crystal	space group	experiment	method	volume [Å³ per atom]
barium magnesium carbonate (BaMg(CO3)2)	R-3	BaMg(CO3)2 (R32): volume = 12.21 Å³/atom (diffraction)	r²SCAN	12.2
KNi4Se3	P4/mmm	-	r2SCAN+rVV10	17.3
Zr2YLiO6	Pmc21	-	r²SCAN	12.3
Pt3K3Sb2	R-3m	-	r2SCAN+rVV10	25.7
K2PtBr4	P4/mmm	-	PBE	36.0
KIn2F7	Cmmm	KIn2F7 (P21/m): volume = 14.44 Å³/atom (diffraction)	PBEsol	13.7
CoNa2O3	Cmcm	-	r²SCAN	11.9
Bi3NiRb	P63/mmc	-	r2SCAN+rVV10	30.3